[r2SCAN+rVV10] O5 Sb1 Y2 (C2): formation enthalpy = -3.0 eV/atom
[r2SCAN+rVV10] Mg3 O1 Sn1 (Pm3̄m): volume = 16 A^3/atom
[r2SCAN] N2 Ti1 Y2 (Cm): volume = 16 A^3/atom
[r2SCAN] CaAgTe2 (C2/m): theoretical density = 5.29 g/cm3, energy above the convex hull of competing phases = 96 meV/atom, cohesive energy Ec = 3.28 eV/atom
[r2SCAN] B1 Co2 (I4/mcm): largest atomic magnetic moment = 1.43 μB, absolute spin polarisation at the Fermi level = 47 %, magnetic energy difference ΔE = E_other − EFM (lowest-energy other order) = 46 meV per magnetic atom [experimental value: ordered moment 0.81 μB (single crystal, for Co, magnetometry)]
[r2SCAN] Gd2 O5 Zn2 (Pbcn): formation enthalpy = -2.7 eV/atom
[r2SCAN] Al2Hf3N5 (R3m): formation enthalpy = -1.7 eV/atom
[r2SCAN+U] Ca1 Cr1 O6 Sr1 Ti1 (C2/c): volume = 11 A^3/atom
[r2SCAN+rVV10] Cu2 Hg2 Se5 Si1 (Cc): magnetization M = 0.0 Bohr magnetons per atom
[r2SCAN+U+rVV10] Bi1 F6 Mn1 (P1̄) (remark: the magnetic order is undecided): magnetization M = 0.5 Bohr magnetons per atom
[r2SCAN+U] Bi1 Ca1 Fe1 O4 (Pc): theoretical minimum vertical gap between the valence and conduction bands = 1.69 eV
[r2SCAN] Mn2BeAl (F-43m): largest atomic magnetic moment = 3.27 μB, μ0M = 0.04 T, absolute spin polarisation at the Fermi level = 16 %